{"formula": "hexagonal molybdenum phosphide (MoP)", "sg": "P63/mmc", "case": "P63/mmc starting geometry", "xc": "LDA (VWN)", "remark": "doubtful: it includes the strain energy of another functional's geometry", "energy relative to the WC-type phase [meV/atom]": 24.90}
{"formula": "RuCu", "sg": "P4/mmm", "xc": "PW91", "N(E) within ~0.2 eV of EF [states/eV per atom]": 1.378, "average electron speed at the Fermi level [10⁵ m/s]": 3.730}
{"formula": "orthorhombic Zr2IrRuNi2Si4", "sg": "C222", "xc": "DFT-r2SCAN", "cell volume per atom [A^3/atom]": 14}
{"formula": "CdGa2S4", "sg": "Fd-3m", "case": "on the lattice of CdAl2S4", "xc": "DFT-PBEsol", "mean NN distance [angstrom]": 2.439, "average distance from the Ga site to its 6 nearest neighbors [angstrom]": 2.436}
{"formula": "tetragonal Mg2CdZnO4", "sg": "P4mm", "xc": "PBE+D2", "hole effective mass (harmonic mean over directions) [m₀]": 0.698}
{"formula": "tetragonal Mg4MnO5", "sg": "I4/mmm", "xc": "MACE-MPA-0 (machine-learned potential)", "second-order elastic constant C44 [GPa]": 107.3}
{"formula": "orthorhombic ScTaB4", "sg": "Pmmm", "case": "lattice parameters set to ScVB4 values", "xc": "optB88-vdW", "calculated band gap Eg [eV]": 0.0}
{"formula": "Ti", "sg": "Fm-3m", "case": "+3% biaxial strain in the (110) plane", "xc": "DFT-PBE", "mass density [g/cm^3]": 4.434, "mean NN distance [angstrom]": 2.831, "shortest Ti–X distance (X in the first shell) [angstrom]": 2.831, "maximum first-shell bond length around titanium [angstrom]": 2.992, "(110) out-of-plane strain [%]": -2.549, "expt.": "unstrained Ti (P63/mmc): density = 4540 kg/m³ (at STP)"}
{"formula": "Al2AsP", "sg": "P-4m2", "case": "-1.5% uniaxial strain along [110]", "xc": "DFT-PBE", "lowest q = 0 optical phonon frequency ν_opt (minus sign if imaginary) [cm-1]": 119.4, "mean high-frequency relative permittivity": 8.788}
{"formula": "orthorhombic sodium hydroxide", "xc": "revPBE+D3(BJ)", "calculated band gap Eg [eV]": 3.0}
{"formula": "WMoO6", "sg": "Pmma", "case": "-1% biaxial strain in the (100) plane", "xc": "DFT-PBE", "strain energy Es [meV/atom]": 3.654, "direction-averaged in-plane stress σip (positive for tension) [GPa]": -3.758}
{"formula": "tetragonal Fe2Ni3Ag3", "sg": "P4mm", "xc": "SevenNet-l3i5 (machine-learned potential)", "heat of formation [eV/atom]": 0.2}
{"formula": "tetragonal tin dioxide (SnO2)", "sg": "P42/nmc", "case": "at p = 2 GPa", "xc": "MACE-MPA-0+D3(BJ) (machine-learned potential)", "lowest q = 0 optical phonon frequency ν_opt (minus sign if imaginary) [cm-1]": 14.81}
{"formula": "cubic Ba2PbTiO6", "sg": "Fm-3m", "case": "at p = 5 GPa", "xc": "DFT-r2SCAN", "cell volume per atom [A^3/atom]": 14}
{"formula": "B2 RhMn", "xc": "SCAN", "remark": "doubtful", "average electron speed at the Fermi level [10⁵ m/s]": 3.864}
{"formula": "monoclinic Hf3ZrS6Se2", "sg": "Cm", "case": "ε_biax = +1.2% in the (100) plane", "xc": "PBE+D3(BJ)", "cell volume per atom [A^3/atom]": 23}
{"formula": "SnSSe", "case": "two-dimensional structure", "xc": "DFT-r2SCAN", "remark": "doubtful", "electron affinity (EA) [eV]": 5.7}
{"formula": "trigonal InBNSb", "sg": "P3m1", "case": "+2.4% (0001) biaxial strain, out-of-plane dimension fixed", "xc": "DFT-r2SCAN", "mean NN distance [angstrom]": 1.920, "shortest Sb–X distance (X in the first shell) [angstrom]": 2.355, "maximum first-shell bond length around antimony [angstrom]": 2.355}
{"formula": "MoWN2", "sg": "P-3m1", "xc": "DFT-r2SCAN", "N(E) within ~0.2 eV of EF [states/eV per atom]": 0.440, "average electron speed at the Fermi level [10⁵ m/s]": 7.388}
{"formula": "ZB gallium arsenide", "case": "ε_biax = +2% in the (110) plane", "xc": "bond-order (force field)", "strain energy Es [meV/atom]": 8.219, "direction-averaged in-plane stress σip (positive for tension) [GPa]": 2.846}
{"formula": "trigonal TaNF", "sg": "P3m1", "xc": "PBE+D3(BJ)", "remark": "doubtful", "c lattice constant [angstrom]": 4.646}
{"formula": "rhombohedral In4Ga3P2As5", "sg": "R3m", "case": "ε_biax = +1.2% in the (0001) plane", "xc": "DFT-PBE", "calculated band gap Eg [eV]": 0.0}
{"formula": "tetragonal CoAl3", "sg": "P4/mmm", "case": "+2.4% (001) biaxial strain, out-of-plane dimension fixed", "xc": "DFT-PBEsol", "lowest q = 0 optical phonon frequency ν_opt (minus sign if imaginary) [cm-1]": 82.66}
{"formula": "tetragonal SnGeO2", "sg": "P4/nmm", "case": "ε_biax = +1.5% in the (001) plane", "xc": "rev-vdW-DF2", "strain energy Es [meV/atom]": 3.796, "direction-averaged in-plane stress σip (positive for tension) [GPa]": 2.685}
{"formula": "2H delafossite copper aluminum oxide", "xc": "DFT-PBE", "static relative permittivity": 10, "expt.": "CuAlO2 (R-3m): static permittivity = 9.3 (single crystal, in the basal plane, infrared reflectance and fringe fit)"}
{"formula": "trigonal Al4Se3S", "sg": "P3m1", "xc": "rSCAN", "hole effective mass (harmonic mean over directions) [m₀]": 0.481}
{"formula": "trigonal NbWMo", "sg": "P3m1", "case": "ε_biax = -2% in the (0001) plane", "xc": "DFT-PBE", "average electron speed at the Fermi level [10⁵ m/s]": 7.649}
{"formula": "TiSiO4", "sg": "P-6m2", "xc": "MACE-MPA-0 (machine-learned potential)", "cell volume per atom [A^3/atom]": 21}
{"formula": "orthorhombic HgSTe4", "sg": "Pmmn", "case": "at p = 6 GPa", "xc": "DFT-PBEsol", "cell volume per atom [A^3/atom]": 25}
{"formula": "ZnNiC2O6", "sg": "R-3", "xc": "PET-OMat-S (machine-learned potential)", "second-order elastic constant C44 [GPa]": 44.06, "Poisson's ratio νH in the Hill approximation": 0.286, "polycrystalline longitudinal elastic wave velocity vl [km s⁻¹]": 6.899, "speed of sound (shear waves, polycrystal) [km s⁻¹]": 3.776, "θD^el [K]": 590.5}
{"formula": "orthorhombic GeSi3", "sg": "Imm2", "case": "ε_biax = +1% in the (010) plane", "xc": "DFT (LDA)", "calculated band gap Eg [eV]": 0.2}
{"formula": "orthorhombic Pt4GeSi3", "sg": "Pmc21", "case": "uniaxial [010] strain of +1%", "xc": "DFT-r2SCAN", "calculated band gap Eg [eV]": 0.0}